Computed values

Compound & Space group & Case & Method & Remark & Calculated energy band gap [eV] & measured \\
\hline
orthorhombic ReLa₃O₈ & #63 & - & PBEsol0 & - & 3.6 & - \\
monoclinic AlGa₃N₄ & #6 & - & GLLB-SC & - & 3.6 & Al0.25Ga0.75N (alloy, amorphous): optical gap = 4.1 eV (film, from transmission cutoff near 300 nm, UV-visible transmission) \\
HfNb5CN5 & P3m1 & at 4 GPa & DFT-PBEsol & - & 0.0 & - \\
InAlS3 & R3c & +4.5% shear strain between [11-20] and [0001] & HSE06@PBE & - & 2.3 & - \\
rhombohedral RuSc₂LaO₆ & #146 & +4.5% [0001]/[1-100] shear strain & DFT-PBEsol & - & 0.0 & - \\
orthorhombic Sn₂CuAu & #51 & +4.5% [100]/[001] shear strain & DFT (LDA) & - & 0.0 & - \\
orthorhombic SnTiPb₂O₆ & #25 & P = 4 GPa & PW91 & - & 2.4 & - \\
sinoite (Si₂N₂O) & - & +1.2% (001) biaxial strain & HSE06@PBE & - & 6.3 & - \\
rhombohedral Si₅Ge₃Sn₂ & #160 & +1.2% strain applied along the [0001] axis & DFT (LDA) & - & 0.0 & - \\
tetragonal Al₂FeLaO₆ & #121 & - & DFT-PBEsol & not the ground state; doubtful & 0.6 & - \\
Sb2Se2Te & R3m & on the lattice of Ga2Se2Te & vdW-DF-cx & - & 0.0 & - \\
rhombohedral MoLa₂O₆ & #148 & - & DFT-PBE & - & 2.4 & MoLa2O6 (I-42m): band gap = 3.65 eV (powder, absorption edge from reflection spectrum) \\
matlockite-type SrFBr & P4/nmm & -2% uniaxial strain along [110] & hybrid DFT (HSE06) & - & 6.3 & - \\
monoclinic Ti₃SrBa₂O₉ & #6 & under biaxial strain of +2.4% in the (001) plane, other dimensions fixed & DFT-PBEsol & - & 2.0 & - \\
orthorhombic AlGa₂PAs₂ & #44 & +0.5% (001) biaxial strain & HSE06@PBE & - & 1.8 & - \\
trigonal Al₃InN₄ & #156 & P = 2 GPa & hybrid DFT (HSE06) & - & 2.6 & - \\
tetragonal Ti₄ZrN₅ & #139 & - & DFT-PBE & - & 0.0 & - \\
tetragonal Sn₃Pb₂BaO₉ & #123 & +4.5% strain applied along the [110] axis & DFT-PBE & - & 0.7 & - \\
grattarolaite (Fe₃PO₇) & - & -2.25% (0001) biaxial strain & DFT (r2SCAN) & not the ground state & 1.2 & - \\
monoclinic GeSi₂N₄ & #11 & +2.4% strain applied along the [001] axis & r2SCAN+D3(BJ) & - & 3.8 & - \\
2H-MoSSe & - & P = 1 GPa & DFT (r2SCAN) & - & 0.8 & MoSSe (P3m1): optical gap = 1.68 eV (film, 1 layer, photoluminescence) \\
rock salt PbTe & - & - & DFT (r2SCAN) & - & 1.0 & band gap = 0.29 eV (NaCl type, at L) \\
rhombohedral SnMgSSe & #160 & in the MgPbSSe lattice & PW91 & - & 0.5 & - \\
GeSiO4 & Cmmm & +2% biaxial strain in the (001) plane, other dimensions held & GW (G0W0@PBE) & - & 4.8 & - \\
tetragonal InLaSrO₄ & #107 & - & GW (G0W0@PBE) & - & 4.4 & - \\
CdHgZn2Te4 & Cm & +2% uniaxial strain along [010] & HSE06@PBE & - & 1.0 & - \\
orthorhombic NbPb₂ScO₆ & #25 & -0.8% strain applied along the [010] axis & DFT (LDA) & - & 2.2 & unstrained NbPb2ScO6 (alloy, Pm-3m): band gap = 3.2 eV (optical absorption edge) \\
tetragonal Mg₂SrN₂ & #99 & -1.5% strain applied along the [100] axis & DFT-PBEsol & - & 1.2 & - \\
tetragonal AlIn₂Sb₃ & #119 & - & DFT-PBEsol & - & 0.2 & - \\
trigonal ZrSiCSn & #156 & in the PbSiCSn lattice & rev-vdW-DF2 & - & 0.0 & - \\
orthorhombic Al₆NbTa₂ & #21 & - & DFT-PBE & - & 0.0 & - \\
orthorhombic HfSi₂O₆ & #21 & - & DFT-PBEsol & - & 5.0 & - \\